DFT results

We ran PBEsol on ferroelectric TaLiO3 ((10-10)-plane biaxial strain: -1.6%) and found that its calculated smallest direct gap is 3.862 eV. Measurements on unstrained TaLiO3 (R3c) find a smallest direct gap of 4.9 eV (298 K).
When GaAg2BO4 (No. 82) ((001)-plane biaxial strain: -0.75%) is calculated with r2SCAN (remark: without LO-TO splitting), the top optical phonon is 885 cm-1.
We ran r2SCAN+D3(BJ) on Mo2Ti2S5Te3 (No. 156) (uniaxially strained by +1.5% along [1-100]) and found that its mean transverse strain is -0.471 %.
When Ti2ZnNi3Al2 (P-4m2) is calculated with r2SCAN, the density of states within about 0.2 eV of the Fermi level is 0.534 states/eV per atom.
When V5NbN3 (No. 8) is calculated with PET-OMat-S (machine-learned potential), the shear modulus (Hill average) is 110.1 GPa, the Young's modulus (Hill average) is 288.3 GPa, the highest zone-centre vibration of the computed cell is 660.8 cm⁻¹, the energy of mixing from Nb2N and V2N in the P-31m structure is 35.72 meV/atom, the Poisson's ratio (Hill average) is 0.309 and the longitudinal speed of sound in a polycrystal is 7.862 km/s.
We ran r2SCAN on Cd2BaK2O4 (No. 12) and found that its mean electron mass is 0.48 m_e.
When Mn (R-3m) (at 15 GPa) is calculated with HSE06, the calculated band gap is 0.00 eV. Measurements on Mn (P4132) at ambient pressure find a band gap of 0 eV (a metal, no gap).
When FrRb3Br4 (Cmmm) is calculated with r2SCAN, the lowest optical phonon at the zone centre (negative if imaginary) is 26.53 cm⁻¹.
When ZrMg2S2O2 (No. 8) is calculated with WC (remark: doubtful: it includes the strain energy of another functional's geometry), the energy of mixing from Mg2ZrO4 and Mg2ZrS4 in the C2/m structure is 75.54 meV/atom.
We ran LDA on Y2O2Se (No. 164) and found that its volume is 16.5 Å³/atom.
When Sn4Cu2Bi (No. 166) is calculated with HSE06, the lowest optical phonon at the zone centre (negative if imaginary) is 40.96 cm⁻¹.
We ran PBEsol on AgCsSe (No. 129) and found that its hole mass (harmonic mean over directions) is 0.607 m_e, its shear modulus (Hill average) is 11.27 GPa, its Young's modulus (Hill average) is 28.87 GPa, its elastic constant C11 is 45.87 GPa and its elastic constant C12 is 7.62 GPa.
When BiAuF4 (No. 141) is calculated with HSE06, the volume is 15.8 Å³/atom.
When In4AsN2P (No. 8) is calculated with N12, the volume is 20.4 Å³/atom.
When MgBr2 (R-3m) is calculated with AFQMC, the cohesive energy is 3.224 eV/atom. Measurements on MgBr2 (P-3m1) find a cohesive energy of 3.12 eV per atom (heats of formation).
We ran r2SCAN on TiZrAg (I4mm) and found that its phonon-limited resistivity at 300 K is 23.7 μΩ cm.
We ran PBEsol on V2ScB6 (No. 191) and found that its phonon-limited resistivity at 300 K is 9.8 μΩ cm.
We ran PBEsol on YKFr2I6 (No. 225) and found that its calculated band gap is 3.23 eV.
When LaKS2 (No. 194) is calculated with r2SCAN, the lowest optical phonon at the zone centre (negative if imaginary) is 37.05 cm⁻¹, the mean electronic relative permittivity is 4.342, the long-wavelength refractive index (mean over directions) is 2.084 and the birefringence (extraordinary less ordinary index) is -0.256.
When Al2AgCuSe4 (No. 82) is calculated with PBEsol (remark: doubtful), the mean electronic relative permittivity is 7.965 and the long-wavelength refractive index (mean over directions) is 2.822.
We ran PBEsol on PtMn3 (No. 99) (remark: not the ground state) and found that its density is 12.27 g/cm³, its mean distance to the nearest neighbour is 2.489 Å, its lattice constant a is 3.621 Å, its lattice constant c is 3.717 Å and its mean distance from the Pt site to its 12 nearest neighbours is 2.585 Å.
We ran MEAM (force field) on NiCo4 (No. 71) ((100)-plane biaxial strain: +2.4%) and found that its energy relative to the unstrained cell is 13.26 meV/atom and its mean in-plane stress, positive in tension is 7.834 GPa.
When Pb3Rh5 (No. 65) is calculated with PET-OMat-S (machine-learned potential), the volume is 17.7 Å³/atom.
We ran optB88-vdW on Ba2HFI2 (No. 115) and found that its bulk modulus is 34 GPa.